Pd2Si (palladium silicide) (space group I4/mmm, no. 139); PET-OMat-S (machine-learned potential) (remark: doubtful; without LO-TO splitting); highest phonon wavenumber at q = 0 (without LO–TO splitting) 307 cm^-1
PtMoS4 (space group P-3m1); GFN1-xTB (tight binding) (remark: doubtful: it relaxed to a cell whose proportions differ from the given one's by over 8%; without LO-TO splitting); highest phonon wavenumber at q = 0 (without LO–TO splitting) 321 cm^-1
strontium zirconium titanium oxide Sr2ZrTiO6 (space group Amm2, no. 38), initial space group Amm2; rigid-ion Morse (force field) (remark: doubtful; without LO-TO splitting); highest phonon wavenumber at q = 0 (without LO–TO splitting) 963 cm^-1
calcium silver arsenide CaAgAs (space group P-62m, no. 189), biaxial ε_∥ = +0.8%, (0001) plane; PET-MAD-S 1.6 (machine-learned potential) (remark: without LO-TO splitting); highest phonon wavenumber at q = 0 (without LO–TO splitting) 234 cm^-1
CuPt-ordered GaInSb2, biaxial ε_∥ = +2.4%, (0001) plane; DFT-PBE (remark: without LO-TO splitting); highest phonon wavenumber at q = 0 (without LO–TO splitting) 189 cm^-1
TiSe2 (titanium diselenide), 2D form; PET-OMat-S (machine-learned potential) (remark: without LO-TO splitting); highest phonon wavenumber at q = 0 (without LO–TO splitting) 300 cm^-1
zinc-blende GaAs (space group F-43m), +6.75% shear strain between [110] and [001]; Tersoff (force field) (remark: without LO-TO splitting); highest phonon wavenumber at q = 0 (without LO–TO splitting) 351 cm^-1 [expt.: unstrained GaAs (F-43m): highest zone-centre phonon = 269.1 cm⁻¹ (polycrystal, 295 K, micro-Raman)]
PtNiGeSi (space group Pm); PET-OMat-S (machine-learned potential) (remark: without LO-TO splitting); highest phonon wavenumber at q = 0 (without LO–TO splitting) 376 cm^-1
CdI2-type platinum diselenide, biaxial ε_∥ = +2.4%, (0001) plane; PBE+D3(BJ) (remark: without LO-TO splitting); highest phonon wavenumber at q = 0 (without LO–TO splitting) 210 cm^-1
CuZnO2 (space group P3m1); DFT-PBEsol (remark: without LO-TO splitting); highest phonon wavenumber at q = 0 (without LO–TO splitting) 485 cm^-1
AuBr (gold monobromide) (space group P42/ncm, no. 138); vdW-DF-cx (remark: without LO-TO splitting); highest phonon wavenumber at q = 0 (without LO–TO splitting) 241 cm^-1
CuAu-ordered AsGa2P, (001) biaxial strain, ε_∥ = -3%, ε_⊥ = 0; DFT-PBE (remark: without LO-TO splitting); highest phonon wavenumber at q = 0 (without LO–TO splitting) 367 cm^-1